D022 NbPd3 in I4/mmm; WC; average DOS within approximately ±0.2 eV of the Fermi level 0.466 states/eV per atom; Fermi velocity averaged over the Fermi surface 4.597 10⁵ m/s
cubic MgO$_{6}$Pb$_{2}$Te in Fm$\bar{3}$m, -0.5% biaxial strain in the (001) plane; CHGNet 0.3.0 (machine-learned potential); E$_{strain}$ 0.365 meV/atom; mean biaxial stress (tension positive) -0.910 GPa
monoclinic ordered Zr$_{0.25}$Ti$_{0.75}$Si in P2$_{1}$/m; PBEsol; E$_{form}$ -0.87 eV atom⁻¹
quartz (silicon(IV) oxide) in P3$_{2}$21, -0.8% biaxial strain in the (0001) plane; PBE (remark: without LO-TO splitting); highest phonon wavenumber at q = 0 (without LO–TO splitting) 1135 cm^-1; vs experiment: unstrained SiO2 (P3221): highest zone-centre phonon 1157 cm⁻¹ (1.5 K, infrared reflectivity fit)